Q: What does GGA-PBE give for tetragonal lead titanate (+1.2% biaxial strain parallel to (100))?
A: The lowest zone-centre optic mode frequency (negative when imaginary) is 92.31 cm⁻¹, the mean clamped-ion dielectric constant is 6.050 and the n_avg (long-wavelength limit, mean over directions) is 2.460.
Experiment gives unstrained PbTiO3 (P4mm) an electronic permittivity of 6.25 and a refractive index of 2.668 (ceramic, at 633 nm).

Q: What does r2SCAN meta-GGA give for thorium disulfide (space group Pnma) (constrained to the ThSe2 lattice) (remark: without LO-TO splitting)?
A: The highest optical phonon frequency at Γ is 298 cm⁻¹.

Task: estimate the DFT-LDA result for InAlN2 (space group P3m1).
Answer: calculated Eg^dir 0.772 eV
Measurements on Al0.5In0.5N (alloy, wurtzite, P63mc) find an optical gap of 2.56 eV (film, sputtered on sapphire, degenerate n-type 10^20-10^21 cm-3, Burstein-Moss shifted).

Task: estimate the WC result for a two-dimensional structure of Pb2SSe (remark: doubtful).
Answer: lowest zone-centre optic mode frequency (negative when imaginary) 27.54 cm⁻¹

Task: estimate the GGA-PBEsol result for GdNi5 (space group P6/mmm) (under uniaxial strain of +3% in the [11-20] direction).
Answer: strain averaged over the two transverse directions -0.866 %

Q: What does GW (G0W0@PBE) give for rutile tin dioxide (space group P4_2/mnm) (biaxially strained by +2% in the (001) plane, cell otherwise fixed)?
A: The calculated Eg^dir is 1.347 eV.
In the lab, unstrained SnO2 (rutile, P42/mnm) shows a band gap of 3.8 eV (powder, UV-vis-NIR diffuse reflectance).

Q: What does DFT-LDA give for hexagonal sodium bismuthide (space group P6_3/mmc)?
A: The average volume per atom is 28.8 Å³/atom.

Q: What does PW91 give for MnZn (space group Pm-3m) (remark: not the ground state)?
A: The average volume per atom is 13.3 Å³/atom.
In the lab, it shows a volume of 14.47 Å³/atom (diffraction).

Task: estimate the GGA-PBE result for Au2Cu2In3Sn (space group Pmm2).
Answer: formation energy per atom -0.09 eV per atom

Task: estimate the r²SCAN+rVV10 result for SbB3N4 (space group Imm2) (remark: doubtful: it includes the strain energy of another functional's geometry).
Answer: formation energy per atom -0.05 eV per atom

Q: What does PBE+D3(BJ) give for CsCl-type MgLa (-1% biaxial strain parallel to (001))?
A: The average volume per atom is 29.4 Å³/atom.
As measured, unstrained MgLa (Pm-3m) has a volume of 31.17 Å³/atom (diffraction).

Task: estimate the GW (G0W0@PBE) result for YNiSb (space group F-43m).
Answer: calculated Eg^dir 1.599 eV

Q: What does GGA-PBE give for RuNiAl2 (space group Fm-3m)?
A: The lattice constant a is 5.898 Å, the crystal density is 6.921 g/cm^3 and the average nearest-neighbor distance is 2.554 Å.

Task: estimate the MACE-MPA-0+D3(BJ) (machine-learned potential) result for magnesium germanium nitride (space group P3m1).
Answer: bulk modulus B 136 GPa

Task: estimate the PBE+U result for barium nickel tungstate (space group Fm-3m).
Answer: lattice constant a 8.175 Å
As measured, Ba2NiWO6 (Fm-3m) has a = 8.066 Å (experimental value quoted from Iwakura et al.).

Q: What does GGA-PBE give for δ2-molybdenum mononitride (+1.5% biaxial strain parallel to (0001))?
A: The density of states within about 0.2 eV of the Fermi energy is 0.494 states/eV per atom, the average Fermi velocity is 6.656 10⁵ m/s, the strain energy per atom is 8.733 meV atom⁻¹ and the mean biaxial stress (tension positive) is 9.162 GPa.